Simulation summary

HgGeS (P3m1, No. 156), (0001) plane strained biaxially by +2.4%, remaining dimensions unchanged | optB86b-vdW | strain energy Es 5.484 meV per atom | average in-plane stress (σxx + σyy)/2 (tensile > 0) 1.408 GPa
HfZr3Br8 (R3m), on the lattice of HfZr3Cl8 | HSE06+D3 | calculated band gap Eg 0.93 eV
rutile SnO2 (P42/mnm, No. 136), under uniaxial strain of -1% in the [001] direction | HSE06 | calculated band gap Eg 2.98 eV [expt.: SnO2 (P42/mnm): band gap 3.7 eV (n-type)]
Na3YO3 (Pm-3m, No. 221), same cell size and shape as Na3LaO3 | PBEsol | calculated band gap Eg 1.57 eV
ScHfCu2 (I4/mmm, No. 139) | PBEsol | K0 120 GPa
Cd2STe (P3m1) | r2SCAN (remark: without LO-TO splitting) | highest optical phonon frequency at Γ 255 1/cm
Mg6Ag2Pd (P-3m1, No. 164), same cell size and shape as Mg6Rh2Pd | PBEsol | 300 K lattice-scattering resistivity in the basal plane 3.790 micro-ohm cm | 300 K lattice-scattering resistivity along c 4.821 micro-ohm cm | electron-phonon coupling constant λ 0.186 | mean free path le of conduction electrons at 300 K 26.16 nm
CsGeSbBr6 (P312, No. 149) | r2SCAN | cell volume per atom 41.5 A^3/atom
AlB4N5 (Imm2, No. 44), 6 GPa | r2SCAN (remark: without LO-TO splitting) | highest optical phonon frequency at Γ 1180 1/cm
K3Lu3Se4S2 (C2/m) | r2SCAN | cell volume per atom 27.2 A^3/atom
Bi2OS2 (P4/nmm), -1.5% biaxial strain in the (110) plane | r2SCAN+D3(BJ) | strain energy Es 5.291 meV per atom | average in-plane stress (σxx + σyy)/2 (tensile > 0) -2.708 GPa
Sc2LiGa3 (P3m1, No. 156) | PBEsol (remark: without LO-TO splitting) | highest optical phonon frequency at Γ 492 1/cm
Zn5STe4 (R3m) | r2SCAN+SOC | calculated minimum vertical band gap 0.687 eV
ZrAl2 (P6/mmm, No. 191), under uniaxial strain of -3% in the [1-100] direction | PBEsol (remark: doubtful) | strain energy Es 9.509 meV per atom
Ba2AlNbO6 (Fm-3m, No. 225) | SevenNet-l3i5 (machine-learned potential) | K0 160 GPa
AuSbTe (C2/c, No. 15) | PBEsol | Hill shear modulus 22.23 GPa | Hill Young's modulus EH 55.92 GPa | Poisson's ratio (Hill) 0.258 | isotropic aggregate VP 2.668 km/s | transverse sound velocity vt of the polycrystalline aggregate 1.525 km/s | Debye characteristic temperature from elastic data 170.6 K
ZrAu2CuZn2 (C2/m, No. 12) | AM05 | cell volume per atom 15.9 A^3/atom
Sc2ZnO4 (R3m, No. 160) | HSE06 | calculated minimum vertical band gap 4.663 eV
Pd2NiSn (P4/mmm, No. 123) | MACE-MPA-0 (machine-learned potential) | K0 144 GPa
Nb2NiSi2 (Immm) | LDA | E_f -0.78 eV/atom
AgPbBi (C2/m, No. 12) | MACE-MPA-0 (machine-learned potential) (remark: doubtful: the cells may differ in a second way, such as a distortion that only some of them made, so their differences needn't come from the stated change) | lowest zone-centre optic mode frequency (negative when imaginary) 25.12 1/cm
KCuH2 (C2/m, No. 12) | RS-DDH | calculated band gap Eg 2.91 eV
MgAg2SnS4 (I-4, No. 82) | r2SCAN | directionally averaged hole effective mass (harmonic mean) 0.581 m_0
LaTi2Ni (P4/mmm), on the lattice of LaSc2Ni | HISS+SOC | calculated band gap Eg 0.00 eV
Cs2Au2Zn2TeSe3 (Cm, No. 8) | BEEF-vdW | cell volume per atom 33.0 A^3/atom
Ra2SrSeS2 (C2/c) | optB88-vdW (remark: doubtful: it includes the strain energy of another functional's geometry) | mixing energy relative to Ra2SrS3 and Ra2SrSe3 in the Immm structure 6.181 meV per atom
Li2TaBiO6 (R3, No. 146), (0001) plane strained biaxially by +1.5%, remaining dimensions unchanged | r2SCAN+rVV10 | calculated band gap Eg 2.03 eV
wolframite-type NiMoO4, (010) plane strained biaxially by +2%, remaining dimensions unchanged | HSE06 (remark: not the ground state) | maximum local spin moment 1.763 μ_B | strain energy Es 9.907 meV per atom | average in-plane stress (σxx + σyy)/2 (tensile > 0) 7.139 GPa [expt.: unstrained NiMoO4 (C2/m): ordered moment 1.62 μB (for Ni, 1.5 K, neutron powder diffraction)]
Al5Bi2As2Sb (R3m) | HSE06 | E_f -0.26 eV/atom
RbNa2As (Fm-3m) | LDA | calculated band gap Eg 0.30 eV
MgVSi (P4/nmm), at 4 GPa | LDA | DOS near EF (about ±0.2 eV) 0.483 states/eV per atom
Pd7Co (Fm-3m, No. 225) | r2SCAN | cell volume per atom 14.6 A^3/atom